RuCuAl2(110) surface [P4/mmm, No. 123], 4.3 Å thick film | r²SCAN | WF: 4.74 eV
Ru [Fm-3m, No. 225] | PBE | cell volume per atom: 13.8 Å³ per atom [expt.: Ru (P63/mmc): volume 13.57 Å³/atom (diffraction)]
ordered Ba0.5Sr0.5 [Pm-3m, No. 221] | revPBE | average DOS within approximately ±0.4 eV of the Fermi level: 1.156 states/eV per atom | isotropic shear modulus μ (Hill approximation): 13.52 GPa | Young's modulus (Voigt–Reuss–Hill average): 32.76 GPa | mixing enthalpy (reference states: Ba and Sr, both in space group Im-3m): -1.311 meV/atom | Poisson's ratio (Voigt–Reuss–Hill average): 0.212
Zn2CdHgSe4 [P-42m] | PBEsol | B0: 66 GPa
PdCu5(100) surface [C2/m, No. 12], 12.7 Å thick film | MEAM (force field) | γ_surf: 1.02 J/m^2
VSiC2 [P3m1], (11-20) surface, 7.8 Å film | r²SCAN (remark: doubtful: it includes the strain energy of another functional's geometry) | γ_surf: 2.38 J/m^2
ordered CrI2.5Cl0.5, 2D form | PBE | maximum atom-resolved spin moment: 2.992 μ_B
TiW [Cmmm], (100) surface, 11.0 Å film | r²SCAN | calculated band gap Eg: 0.00 eV
Ge2SbInS5 [P3m1, No. 156], 2D form, thickness 1 layer | rVV10 | mean nearest-neighbour distance: 2.692 angstrom | z_max − z_min of the atomic positions: 12.71 angstrom | lattice parameter a: 3.904 angstrom
GaAl5As6 [Pmm2, No. 25], neutral aluminum-site vacancy (V_Al) (site 1 of 3), calculated in a cell of 24 atoms | PBE+D3(BJ) | calculated max. energy gap near EF: 1.023 eV | calculated electronic gap between occupied and empty levels: 0.000 eV
In3Ga3Sb2As4(010) surface [Cm, No. 8], 12.8 Å thick film | PBEsol | γ_surf: 0.56 J/m^2
RbKGeF6(11-20) surface [P3m1, No. 156], 11.7 Å thick film | HSE06@PBE | calculated smallest direct gap: 7.600 eV
BiSbSe2Te [R3m, No. 160] | PBE+D3(BJ) | hole effective mass mh* harmonically averaged over directions: 0.128 m_e | isotropic shear modulus μ (Hill approximation): 24.61 GPa | Young's modulus (Voigt–Reuss–Hill average): 61.17 GPa | elastic stiffness coefficient c11: 83.57 GPa | elastic stiffness coefficient c12: 24.10 GPa
HfTaNbC3 [P-3m1], Zr substituting for Hf, 1 in 6 | PET-OMat-S (machine-learned potential) | energy of substitution: 0.21 eV
As2O3 [Fdd2], sheet, 1 layer | r²SCAN+D3(BJ) | calculated band gap Eg: 4.48 eV [expt.: bulk As2O3 (phase not stated): band gap 4.0 eV (approximate value)]
W2CoPtP2(100) surface [Pmn2_1, No. 31], 5.9 Å thick film | PBE | average DOS within approximately ±0.2 eV of the Fermi level: 0.857 states/eV per atom
chalcopyrite CdGeAs2(110) surface [I-42d, No. 122], 6.3 Å thick film | HSE06+D3(BJ) | ionization energy: 5.48 eV
W2Mo5 [C2/m], (001) surface, 10.5 Å film | r²SCAN+SOC | WF: 3.80 eV
PbCdTe2 [R-3m, No. 166], antimony replacing tellurium (Sb_Te), site fraction 1/14 | PBE | average DOS within approximately ±0.4 eV of the Fermi level: 0.221 states/eV per atom
ordered In0.6Al0.4P [Imm2, No. 44], neutral aluminum-site vacancy (V_Al), 30-atom cell, chemical potentials of the pure elements | PBE | defect formation energy: 4.83 eV
FeNi4 [Immm] | LDA | average DOS within approximately ±0.2 eV of the Fermi level: 1.202 states/eV per atom | electron spin polarization in an energy window around EF: -65.67 % | maximum atom-resolved spin moment: 2.452 μ_B
KFeSe2 [C2/c], neutral K vacancy, 32-atom cell | r²SCAN+rVV10 (remark: doubtful) | net μ_spin per cell: 0.012 μ_B | maximum atom-resolved spin moment: 3.300 μ_B
GaAlO3 [R3m, No. 160], 2D form, layer count 2 | r²SCAN+D3(BJ) | calculated band gap Eg: 0.00 eV [expt.: GaAlO3 (alloy, R-3c): band gap 6.45 eV (film, XPS energy-loss onset)]
Sc2GaN3 [I4/mmm, No. 139], cadmium replacing gallium (Cd_Ga), site fraction 1/5 | PBEsol | calculated max. energy gap near EF: 0.420 eV | calculated electronic gap between occupied and empty levels: 0.000 eV